How well do first-principles methods describe CaB6 (Pm-3m)?

Density: calculated: r²SCAN 2.46 g/cm³; r²SCAN+rVV10 2.47 g/cm³; HSE06 2.47 g/cm³; PBE 2.442 g/cm³; PBEsol 2.474 g/cm³ | expt.: 2.45 g/cm³; 2.49 g/cm³ (cubic); 2.43 g/cm³ (theoretical density); 2460 kg/m³, or 2.46 g/cm³ (CaB6 type)
Lattice constant a: calculated: optB88-vdW 4.136 Å; r²SCAN 4.139 Å; HSE06 4.135 Å; PBE+D3 4.115 Å; PBEsol 4.129 Å; MS2 4.129 Å; vdW-DF2 4.158 Å; LDA 4.088 Å; PBE 4.148 Å; HSEsol 4.12 Å; AM05 4.128 Å; rVV10 4.142 Å; HSE06+D3 4.101 Å; PBE0 4.134 Å | expt.: 4.151 Å; 4.154 Å (cubic)
Bulk modulus: calculated: revTPSS 151 GPa; r²SCAN+rVV10 157 GPa; r²SCAN 155 GPa; HSE06 155.9 GPa; rVV10 151 GPa; RPBE 143 GPa; PBE 149.7 GPa; revPBE+D3 155 GPa; LAK 155 GPa; B3LYP 152 GPa; BLYP 144 GPa; PBE0 156 GPa; PBEsol 153.2 GPa; LDA 159 GPa | expt.: 170 GPa (powder, synchrotron XRD in a diamond anvil cell at room temperature)
Formation energy: calculated: r²SCAN+D4 -0.472 eV/atom; HSE06 -0.43 eV/atom; r²SCANh -0.479 eV/atom; PBEsol -0.392 eV/atom; PBE -0.409 eV/atom; HSEsol -0.422 eV/atom; vdW-DF-cx -0.409 eV/atom; revPBE+D3 -0.42 eV/atom; PBE+D3 -0.418 eV/atom; PBE0 -0.434 eV/atom; r²SCAN -0.477 eV/atom; HSE06+D3 -0.453 eV/atom; revTPSS -0.413 eV/atom; LDA -0.404 eV/atom | expt.: -28.6 kcal/mol, or -0.177 eV/atom (formation enthalpy, 298 K)
Thermal expansion at 300 K: calculated: PET-OMAD-S (machine-learned potential) 6.02 10⁻⁶/K; PBEsol 5.464 10⁻⁶/K; PBE 5.732 10⁻⁶/K | expt.: 6.5 10⁻⁶/K (293 to 1073 K); 6.48 10⁻⁶/K (CaB6 type)
Debye temperature: calculated: r²SCAN+D3(BJ) 941 K; r²SCAN 935.9 K; PBEsol 894.8 K; PET-OMat-S (machine-learned potential) 870.6 K; LDA 906.4 K; PET-MAD-S 1.6 (machine-learned potential) 926 K; PET-OMAD-S (machine-learned potential) 837.2 K; AM05 894.9 K; MACE-MPA-0 (machine-learned potential) 739.2 K; HSE06 932.5 K; PBE 900.5 K | expt.: 1085 K; 700 K (diffraction, x-ray)